First-principles data

crystal	symmetry	case	functional	remark	result	experimental value
Sn2Si3Ge5	I-4m2	+2.4% biaxial strain in the (001) plane, other dimensions held	DFT-PBEsol	doubtful	E$_{strained}$ − E$_{unstrained}$ 12.12 meV atom⁻¹	-
Zn2SSe	P3m1	+3% uniaxial strain along [11-20], other dimensions held	DFT (r2SCAN)	-	calculated smallest valence-to-conduction band gap at the same k-point 1.857 eV	-
cadmium zinc oxide Cd$_{4}$ZnO$_{5}$	R$\bar{3}$m	(0001)-plane biaxial strain: +1.6%	DFT-PBEsol	-	strain perpendicular to the (0001) plane -1.673 %	-
strontium calcium zirconium oxide SrCaZr$_{2}$O$_{6}$	Cmmm	-	MACE-MPA-0+D3(BJ) (machine-learned potential)	-	ΔE$_{f}$ -3.44 eV atom⁻¹	-
scandium indium gallium oxide Sc$_{2}$InGaO$_{6}$	P$\bar{6}$m2	-	DFT-PBE	-	calculated band gap 2.22 eV	-
half-Heusler ScAuSn	F-43m	-	HSE03	-	calculated band gap 0.18 eV	-
Rb$_{4}$CuPBr$_{3}$	P$\bar{6}$m2	at 1 GPa	DFT-PBEsol	-	density of states N(E) averaged over approximately E$_{F}$ ± 0.2 eV 0.228 states/eV per atom; spin polarisation of the electronic states near the Fermi level 8.80 %; max. atomic spin moment m$_{s}$ 0.051 μ_B	-
half-Heusler ScNiSb	F$\bar{4}$3m	-	revPBE	-	direction-averaged hole mass m$_{h}$ (harmonic mean) 0.356 m_e	-
hafnium niobium titanium silicide Hf$_{2}$NbTiSi$_{4}$	Pm	-	r²SCAN+SOC	-	calculated band gap 0.00 eV	-
PbHfO$_{3}$ (lead hafnium oxide)	I4/m	(001)-plane biaxial strain: +3%	DFT-PBE	-	electron band mass 0.42 m_e	-
YPt2Si2	P4/nmm	-	PET-OMat-S (machine-learned potential)	-	volume 17.4 Å^3/atom	-
WS$_{2}$ (tungsten(IV) sulfide)	P6$_{3}$/mmc	+3% axial strain in the [11$\bar{2}$0] direction	PET-MAD-S 1.6+D3(BJ) (machine-learned potential)	-	E$_{strained}$ − E$_{unstrained}$ 11.68 meV atom⁻¹; uniaxial normal stress (compression negative) 6.795 GPa	-
hafnium titanium nitride Hf$_{3}$Ti$_{3}$N$_{4}$	R32	-	revTPSS	-	density of states N(E) averaged over approximately E$_{F}$ ± 0.2 eV 0.406 states/eV per atom	-
mercury zinc selenide HgZnSe$_{2}$	P3m1	-2.4% axial strain in the [1$\bar{1}$00] direction	PET-OMat-S (machine-learned potential)	-	volume 26.9 Å^3/atom	-
Hf$_{5}$C$_{2}$N$_{3}$	I4/mmm	+2.4% strain along [001], no Poisson relaxation	DFT (LDA)	-	calculated band gap 0.00 eV	-
antifluorite diberyllium carbide	-	-	DFT-PBE	-	volume 6.8 Å^3/atom	volume 6.77 Å³/atom (diffraction)
anatase TiO2	I41/amd	-	DFT-PBE	-	volume 11.7 Å^3/atom	volume 11.36 Å³/atom (diffraction)
Ag2CuIn	P4/mmm	-	TPSS	doubtful: it includes the strain energy of another functional's geometry	ΔE$_{f}$ 0.03 eV atom⁻¹	-
wurtzite aluminium antimonide	-	(0001)-plane biaxial strain: +1.2%	GW (G0W0@LDA)	-	calculated band gap 1.07 eV	unstrained AlSb (zincblende, F-43m): band gap 1.62 eV
tungsten molybdenum carbide WMoC	I$\bar{4}$m2	+1.6% strain along [110], no Poisson relaxation	DFT-PBEsol	-	density of states N(E) averaged over approximately E$_{F}$ ± 0.2 eV 0.419 states/eV per atom; E$_{strained}$ − E$_{unstrained}$ 5.361 meV atom⁻¹; uniaxial normal stress (compression negative) 8.768 GPa	-
WSeS (tungsten sulfide selenide)	P$\bar{6}$m2	(0001)-plane biaxial strain: +2.4%	PBE+D3(BJ)	-	direction-averaged hole mass m$_{h}$ (harmonic mean) 0.658 m_e; E$_{strained}$ − E$_{unstrained}$ 16.98 meV atom⁻¹; average of the two in-plane principal stresses (tension taken as positive) 5.898 GPa	-
VSe2	R-3m	-	PBE+D3(BJ)	doubtful	c-axis Drude plasma frequency 1.309 eV	-
Nb$_{3}$CN	R3m	-	PET-OMAD-S (machine-learned potential)	-	Hill-averaged shear modulus G$_{H}$ 75.80 GPa; Young's modulus (Voigt–Reuss–Hill average) 204.9 GPa; C11 378.2 GPa; C12 129.0 GPa; C13 177.8 GPa; C33 346.0 GPa	-
gallium aluminum oxide Ga$_{3}$AlO$_{6}$	Cm	-3.6% strain along [010], no Poisson relaxation	DFT-PBE	-	E$_{strained}$ − E$_{unstrained}$ 15.77 meV atom⁻¹; uniaxial normal stress (compression negative) -13.20 GPa	-